Crystal & Space group & System & Functional & Remark & Result & expt. \\
\hline
NaZnBO$_{3}$ & C2/c & - & SevenNet-l3i5+D3(BJ) (machine-learned potential) & without LO-TO splitting & highest Γ-point phonon frequency 1215 cm⁻¹ & - \\
NbNF & Pmn2$_{1}$ & - & SevenNet-0 (machine-learned potential) & - & Voigt–Reuss–Hill shear modulus 45.82 GPa; VRH-averaged elastic modulus E 122.9 GPa; ν$_{VRH}$ 0.341; v$_{L}$ (polycrystal) 6.015 km/s; polycrystalline shear wave velocity 2.956 km/s; Debye temperature from elastic constants 417.2 K & - \\
Ga$_{2}$B$_{2}$AsSb$_{3}$ & Pm & - & GGA-PBEsol & - & E$_{f}$ 0.20 eV atom⁻¹ & - \\
Co3Al & Pmmn & - & GGA-PBEsol & - & volume per atom 10.9 Å^3/atom & - \\
In$_{4}$Ga$_{2}$P$_{3}$As$_{3}$ & Cm & -1% isotropic strain within the (001) plane & GGA-PBEsol & - & lattice constant a 17.86 Å; b-axis length 4.086 Å; lattice parameter c 8.278 Å; volumetric mass density 5.172 g/cc; average distance from each atom to its closest neighbor 2.483 Å; shortest bond length from In to its first coordination sphere 2.521 Å & - \\
Hf$_{3}$Nb$_{4}$C$_{3}$N$_{4}$ & Cm & [010] axis strained uniaxially by +0.5% & r2SCAN meta-GGA & - & volume per atom 11.4 Å^3/atom & - \\
PbSrTi$_{2}$O$_{6}$ & P4/mmm & P = 20 GPa & GW (G0W0 from PBE) & - & computed E$_{g}$^dir 3.221 eV & - \\
β-carborundum & - & - & PET-MAD-S 1.6 (machine-learned potential) & without LO-TO splitting & highest Γ-point phonon frequency 756 cm⁻¹ & highest zone-centre phonon 797.5 cm⁻¹ (3C (zinc blende), 292 K, FTIR reflectance) \\
Li2LaIn & Fm-3m & - & SCAN & - & DOS near E$_{F}$ (about ±0.2 eV) 0.248 states/eV per atom; Fermi-surface average of v$_{F}$ 4.114 10⁵ m/s & - \\
TaZr$_{2}$N$_{3}$ & I4/mmm & - & GGA-PBEsol & - & E$_{f}$ -1.66 eV atom⁻¹ & - \\
CdAl & Fd-3m & - & GGA-PBE & - & computed VBM–CBM gap 0.00 eV & - \\
Rb$_{4}$ZrSe$_{4}$ & P$\bar{4}$3m & - & GGA-PBEsol & - & lattice constant a 6.925 Å; volumetric mass density 3.746 g/cc; average distance from each atom to its closest neighbor 2.944 Å; shortest bond length from Zr to its first coordination sphere 2.527 Å; maximum distance from Zr to its first-shell neighbors 2.527 Å & - \\
hexagonal YAlO3 & P63/mmc & - & GGA-PBEsol & - & computed VBM–CBM gap 3.55 eV & - \\
ZrSi2GeO8 & P-1 & - & GGA-PBEsol & without LO-TO splitting & highest Γ-point phonon frequency 843 cm⁻¹ & - \\
K$_{4}$CdP$_{2}$ & R$\bar{3}$m & [0001] axis strained uniaxially by +1% & HSE06@PBE & - & computed E$_{g}$^dir 1.738 eV & - \\
VSn2Se6 & P-3m1 & +3.38% shear strain between [1-100] and [0001] & PBE+D3(BJ) & - & DOS near E$_{F}$ (about ±0.2 eV) 0.366 states/eV per atom; spin polarization around the Fermi energy 68.99 %; largest on-site spin moment 1.452 μB; strain energy 0.928 meV/atom; σ$_{shear}$ 0.357 GPa & - \\
stannite Cu2HgGeS4 & I-42m & +2.25% biaxial strain in the (001) plane & optB88-vdW & - & computed VBM–CBM gap 0.00 eV & unstrained Cu2HgGeS4 (high-temperature orthorhombic, Pmn21): band gap 1.6 eV \\
Mo2 Re1 S8 W1 & P3m1, #156 & ε$_{biax}$ = +2.25% in the (0001) plane & PBE+D3(BJ) & - & volume per atom 17.8 Å^3/atom & - \\
Zr$_{3}$Ta$_{3}$Mo$_{2}$Si$_{4}$ & Amm2 & - & MACE-MPA-0 (machine-learned potential) & - & bulk modulus B$_{0}$ 184 GPa & - \\
ReHfTe4 & P3m1 & - & DFT-LDA & - & computed VBM–CBM gap 0.00 eV & - \\
Ga$_{2}$AlNP$_{2}$ & Imm2 & - & SevenNet-0 (machine-learned potential) & - & lowest optical phonon frequency at Γ (imaginary shown as negative) 93.43 cm⁻¹ & - \\
ordered Mo$_{0.5}$W$_{0.5}$SSe & P$\bar{6}$m2 & +0.75% isotropic strain within the (0001) plane & DFT-LDA & - & m$_{h}$* (harmonic average over directions) 0.672 m_e & - \\
ordered Ga$_{0.5}$Al$_{1.5}$O$_{3}$ & R$\bar{3}$ & - & DFT-LDA & - & volume per atom 9.1 Å^3/atom & - \\
CrTaSe2Te2 & P-6m2 & - & rVV10 & not the ground state & lattice constant a 3.575 Å; lattice parameter c 13.38 Å; volumetric mass density 7.248 g/cc; average distance from each atom to its closest neighbor 2.676 Å & - \\